DFT results

formula & symmetry & theory & result & measured \\
\hline
La2YC6 & C2/m & r2SCAN meta-GGA & shear modulus 41.2 GPa; Young's modulus 109 GPa; lateral contraction ratio ν 0.32; ρ_calc 5.06 g/cm^3; bulk modulus 98.6 GPa; universal elastic anisotropy (AU) 5.8 & - \\
TlLaGeS4 & P21/m & r2SCAN+rVV10 shifted to the HSE06 gap & n(589 nm) at 41° from the a axis 2.55; refractive index along the b axis at 589 nm 2.56; index of refraction at 589 nm for light polarized 23° from the c-axis 2.63 & - \\
WO3 & Pm & r2SCAN shifted to the HSE06 gap & direct absorption onset at α = 1 μm⁻¹ 4.10 eV; calculated onset energy in excess of the band gap Eg 0.06 eV; direct absorption onset at α = 10 μm⁻¹ 4.38 eV; 589 nm absorption coefficient due to k-conserving transitions 0.00 per μm; η_max of an ideal 0.5 μm thick solar cell (direct transitions only) 0.0 % & - \\
K2MnH5 & P4/mmm & r2SCAN meta-GGA & conduction-band density-of-states effective mass 2.1 m_0; CB effective density of states at 300 K 7.9e+19 per cm³; gap to the next-higher conduction band in the same spin channel 0.16 eV; effective mass of holes 0.90 m_0; hole DOS effective mass 6.1 m_0; effective DOS Nv (T = 300 K) 3.8e+20 per cm³ & - \\
Sr2SnBiN & P4/mmm & r2SCAN+rVV10 & unscreened Drude plasma energy 3.70 eV; unscreened plasma energy (minimum over polarisation directions) 3.64 eV; lowest volume plasmon energy Ep 8.98 eV; Q_LSP (−ε′/ε″) at 633 nm 0.41; total solar absorptance of an opaque surface 45 %; visible light transmittance of a 10 nm film 38 % & - \\
VMoPd & P4/nmm & r2SCAN meta-GGA & first-neighbor distance r(V–Pd) 2.58 Å; first-neighbor distance r(V–Mo) 2.68 Å & - \\
NH4AgMoSe4 & P1 & r2SCAN+rVV10 & valence-band separation Ev1 − Ev2 0.24 eV & - \\
CdO & P42/mnm & r2SCAN meta-GGA & hydrostatic pressure coefficient of the energy gap 13.6 meV/GPa; calculated dE_g/d ln V -1.08 eV; calculated dE_g^dir/d ln V -1.08 eV; bulk modulus 79.4 GPa & CdO (monteponite, Fm-3m): bulk modulus = 148 GPa (298 K, isothermal, K' fixed at 4) \\
Ni2Cu & Cmcm & r2SCAN meta-GGA & enthalpy of formation 0.06 eV/atom & - \\
ScTaIr2 & Pm & r2SCAN meta-GGA & mean imaginary dielectric constant ε₂ due to interband transitions at wavelengths of 800 to 2500 nm 37 & - \\
CsFe2Cl8 & C2/m & r2SCAN meta-GGA & site-averaged Fe spin moment (incl. induced contributions) 4.48 μ_B & - \\
Tm4Zr3O12 & P-1 & r2SCAN shifted to the HSE06 gap & RI (long-wavelength limit) 1.98; high-frequency dielectric constant 3.93; real refractive index (589 nm) 2.01; birefringence in the long-wavelength limit 0.045; Δn(589 nm) 0.048; Abbe number 45 & - \\
Na3Pa3UN8 & R-3m & r2SCAN meta-GGA & volume 16.4 Å^3/atom & - \\
InAsSe3S & P1 & r2SCAN+rVV10 & enthalpy of formation -0.27 eV/atom & - \\
RbNaHfBr6 & P-31c & r2SCAN+rVV10 & energy above the convex hull 45 meV/atom; atomisation energy per atom 3.68 eV/atom; ρ_calc 3.96 g/cm^3; formation energy per atom including spin-orbit coupling -1.726 eV/atom & - \\
AgCdAlF6 & P-31c & r2SCAN meta-GGA & conduction-band effective mass 0.54 m_0 & - \\
Yb2CoIr3 & R-3m & HSE06 hybrid DFT & calculated band-gap energy 0.00 eV & - \\
NaH2PO4·H2O & Pna21 & r2SCAN meta-GGA & shear modulus 17.0 GPa; Young's modulus 43.9 GPa; lateral contraction ratio ν 0.29; ρ_calc 2.11 g/cm^3; bulk modulus 34.5 GPa; universal elastic anisotropy (AU) 0.12 & density = 2.04 g/cm³ (293 to 298 K) \\
Sr2RhIrO6 & C2/m & r2SCAN meta-GGA & net magnetization 0.00 μ_B/atom & - \\
V2Pd8Ga & C2/m & r2SCAN meta-GGA & zz component of the V electric-field-gradient tensor in its principal axis system 1.89 ×10²¹ V/m²; ηQ(V) 0.65; V quadrupolar coupling constant CQ (absolute value) 2.37 MHz; highest NQR transition frequency for V 0.485 MHz; zz component of the Ga electric-field-gradient tensor in its principal axis system -3.50 ×10²¹ V/m²; ηQ(Ga) 0.53 & - \\
HfTiMoZn & P4mm & r2SCAN meta-GGA & mean imaginary dielectric constant ε₂ due to interband transitions at wavelengths of 800 to 2500 nm 30 & - \\
Ni5RuGa6 & Cmmm & r2SCAN meta-GGA & absorptive part of the interband relative permittivity at 0.5 eV 92; absorptive part of the interband relative permittivity at 0.75 eV 40; absorptive part of the interband relative permittivity at 1 eV 21; absorptive part of the interband relative permittivity at 1.25 eV 13; absorptive part of the interband relative permittivity at 1.5 eV 12; absorptive part of the interband relative permittivity at 2 eV 12 & - \\
Y2Cr3O12 & Fddd & r2SCAN meta-GGA & valence-band separation Ev1 − Ev2 0.00 eV & - \\
Nd2NiB10 & Pbam & r2SCAN meta-GGA & volume 10.2 Å^3/atom & volume = 10.14 Å³/atom (diffraction) \\